{"formula": "RuO2", "sg": "P42/mnm", "xc": "PBEsol", "length of lattice vector a [angstrom]": 4.463, "length of lattice vector c [angstrom]": 3.092, "mass density [g/cc]": 7.175, "nearest-neighbor distance averaged over all atoms [angstrom]": 1.932, "d_min(Ru–first shell) [angstrom]": 1.932, "distance from ruthenium to the furthest atom in its first coordination sphere [angstrom]": 1.972, "lab value": "a = 4.51, c = 3.11 Å (tetragonal), density 6970 kg/m³ (tetragonal, 298 K)"}
{"formula": "BaInBO3F2", "sg": "#190", "xc": "PBEsol", "mass density [g/cc]": 5.519, "nearest-neighbor distance averaged over all atoms [angstrom]": 1.841, "length of lattice vector a [angstrom]": 5.005, "length of lattice vector c [angstrom]": 9.679, "average distance from the In site to its 5 nearest neighbors [angstrom]": 2.092}
{"formula": "IrPd2NiGe2", "sg": "#115", "case": "-2.4% uniaxial strain along [100]", "xc": "PBEsol", "length of lattice vector c [angstrom]": 6.390, "mass density [g/cc]": 11.85, "nearest-neighbor distance averaged over all atoms [angstrom]": 2.420, "d_min(Ge–first shell) [angstrom]": 2.413, "distance from germanium to the furthest atom in its first coordination sphere [angstrom]": 2.700, "mean ε_trans [%]": 0.993}
{"formula": "NiPtAg2Cu4", "sg": "#123", "case": "-2.4% biaxial strain in the (001) plane", "xc": "PBEsol", "V/N [A^3/atom]": 12.9}
{"formula": "MnNiP", "sg": "#189", "xc": "PBE+rVV10L", "calculated bandgap energy [eV]": 0.00}
{"formula": "HfN", "sg": "#194", "xc": "r2SCAN", "V/N [A^3/atom]": 11.5, "lab value": "HfN (Fm-3m): volume 11.53 Å³/atom (diffraction)"}
{"formula": "Ba2ZrSnO6", "sg": "#123", "xc": "PBEsol", "bulk elastic modulus [GPa]": 159}
{"formula": "Nb2WTaO8", "sg": "#47", "xc": "PET-OMat-S (machine-learned potential)", "remark": "doubtful: it relaxed to a cell whose proportions differ from the given one's by over 8%", "minimum optical phonon frequency ω_min at the Γ point (imaginary modes negative) [cm⁻¹]": 28.43}
{"formula": "Li2SrNb2O7", "sg": "#139", "xc": "HSE06@PBE", "calculated minimum direct band gap [eV]": 3.940}
{"formula": "ZrS3", "sg": "#11", "xc": "GFN1-xTB (tight binding)", "remark": "doubtful: it relaxed to a cell whose proportions differ from the given one's by over 8%", "V/N [A^3/atom]": 18.9}
{"formula": "ZrSe2", "sg": "#14", "xc": "r2SCAN+D3(BJ)", "calculated bandgap energy [eV]": 0.62, "lab value": "ZrSe2 (P-3m1): band gap 1.12 eV (single crystal, optical absorption)"}
{"formula": "HfSnSi2O8", "sg": "#119", "xc": "LDA", "ΔH_f [eV per atom]": -3.10}
{"formula": "CeMgBiSb", "sg": "#129", "xc": "PET-OMat-S (machine-learned potential)", "V/N [A^3/atom]": 28.3}
{"formula": "Ge2SnC3", "sg": "#156", "xc": "LDA", "calculated bandgap energy [eV]": 0.00}
{"formula": "cubic BiFeO3", "xc": "r2SCAN", "N(E) within ~0.2 eV of E_F [states/eV per atom]": 0.408, "spin polarization P close to the Fermi level [%]": -46.61, "maximum spin magnetic moment on a single atom [μB]": 3.217, "lab value": "BiFeO3 (R3c): ordered moment 3.9 μB (for Fe, give or take 0.2, including the spin that spreads onto neighbouring oxygen, at 5 K, by inelastic neutron scattering, on a single crystal)"}
{"formula": "Mn2Fe2Co10NiPd", "sg": "#139", "case": "-2% biaxial strain in the (001) plane", "xc": "PBEsol", "N(E) within ~0.4 eV of E_F [states/eV per atom]": 1.371, "spin polarization P close to the Fermi level [%]": -2.38, "maximum spin magnetic moment on a single atom [μB]": 2.679, "mean biaxial stress (tension positive) [GPa]": -6.414}
{"formula": "CSi7", "sg": "R3", "xc": "PET-OMat-S (machine-learned potential)", "ΔH_f [eV per atom]": 0.27}
{"formula": "MgCuF4", "sg": "#65", "case": "on the lattice of MgMnF4", "xc": "PBE", "net magnetization [μB per atom]": 0.17}
{"formula": "WN", "sg": "#186", "xc": "PBEsol", "N(E) within ~0.2 eV of E_F [states/eV per atom]": 0.673, "average Fermi velocity [10⁵ m/s]": 3.993, "shear modulus (VRH average) [GPa]": 73.93, "VRH-averaged elastic modulus E [GPa]": 206.0, "elastic tensor component C11 [GPa]": 376.9, "elastic tensor component C12 [GPa]": 257.7, "lab value": "WN (phase not stated): Young's modulus 390 GPa (single crystal)"}
{"formula": "Mn2CoCuSb2", "sg": "#160", "xc": "PBE", "length of lattice vector a [angstrom]": 4.206, "length of lattice vector c [angstrom]": 20.62, "mass density [g/cc]": 7.503, "nearest-neighbor distance averaged over all atoms [angstrom]": 2.526}
{"formula": "WNb2C3", "sg": "#164", "case": "-1% biaxial strain in the (0001) plane", "xc": "PBE", "V/N [A^3/atom]": 10.9}
{"formula": "CoPdNiSi6", "sg": "#44", "xc": "r2SCAN", "length of lattice vector a [angstrom]": 3.827, "lattice parameter b [angstrom]": 5.585, "length of lattice vector c [angstrom]": 11.49, "mass density [g/cc]": 5.309, "nearest-neighbor distance averaged over all atoms [angstrom]": 2.326, "d_min(Ni–first shell) [angstrom]": 2.332}
{"formula": "C15 ScAl2", "xc": "r2SCAN", "N(E) within ~0.2 eV of E_F [states/eV per atom]": 0.556}
{"formula": "rutile (TiO2)", "case": "+2% uniaxial strain along [100]", "xc": "PBEsol", "⟨ε_∞⟩": 7.939, "directionally averaged long-wavelength refractive index": 2.818, "lab value": "unstrained TiO2 (rutile, P42/mnm): electronic permittivity 7.37 (weighted mean over directions), refractive index 2.7 (in air)"}